Calculated properties

Calculations on ordered PbSnS₁.₅Se₁.₅ in C2/m, monoclinic with PBE+D3(BJ) yield an avg. interlayer spacing of 8.859 Å.
With DFT-PBEsol, we obtain for Zr substituting for Hf in Hf in Cmcm (under +0.75% of biaxial strain in the (10-10) plane, 12.5% Zr) a DOS near E_F (about ±0.4 eV) of 0.918 states/eV per atom.
Calculations on ordered Mg₀.₅Zn₀.₅GeO₃ in R3, rhombohedral with DFT-PBEsol yield a formation energy per atom of -1.9 eV atom⁻¹.
Calculations on HfPbNP in R3m, rhombohedral with PBE+D3(BJ) yield a cell length a of 3.505 Å, a unit-cell edge length c of 20.78 Å, a calculated density of 9.702 g/cm³, an average distance from each atom to its closest neighbor of 2.442 Å and an avg. interlayer spacing of 6.928 Å.
With DFT-PBE, we obtain for AlCdSrSi₂ in P3m1, trigonal a B_0 of 51 GPa.
With MACE-MPA-0 (machine-learned potential), we obtain for the (0001) surface of α-Ti in P63/mmc (20.9 Å film) a surface energy γ of 1.9 J/m². In the lab, Ti (P63/mmc) shows a mean surface energy of 1.7 J/m².
Calculations on ordered Na₀.₅Li₀.₅MoO₃ in R32, rhombohedral with DFT-PBEsol yield a volume of 11 Å^3/atom.
With DFT (LDA), we obtain for the indium monoantimonide-I(110) surface (thickness t = 7.0 Å) a computed direct band gap of 0.693 eV. As measured, bulk InSb (sphalerite, F-43m) has a band gap of 0.17 eV (300 K, direct).
With SevenNet-0+D3(BJ) (machine-learned potential), we obtain for BiSbSe₂Te in C2/m, monoclinic (remark: without LO-TO splitting) a highest phonon wavenumber at q = 0 (without LO–TO splitting) of 174 cm-1. In experiments on BiSbSe2Te (alloy, R-3m), the highest zone-centre phonon is 186.6 cm⁻¹ (5 K, Raman).
Calculations on a substitutional Zn impurity at the Fe site in FeLaSi in P4/nmm, tetragonal (1 in every 8 substituted) with DFT-PBE yield a DOS near E_F (about ±0.4 eV) of 0.761 states/eV per atom.
Calculations on a neutral vacant In site in ordered In₀.₅Al₀.₅As₀.₅Sb₀.₅ in R3m, rhombohedral (supercell of 28 atoms) with DFT (r2SCAN) (remark: doubtful: the moment doesn't fit the electron count, so bands are partly filled on this k-mesh) yield a net magnetic moment of the simulation cell (spin only) of 1.746 Bohr magnetons and a highest spin magnetic moment among all atomic sites of 0.277 Bohr magnetons.
Calculations on the RuOsB₄(110) surface in Pmm2, orthorhombic (thickness t = 7.3 Å) with DFT-PBEsol yield a surface energy γ of 2.4 J/m².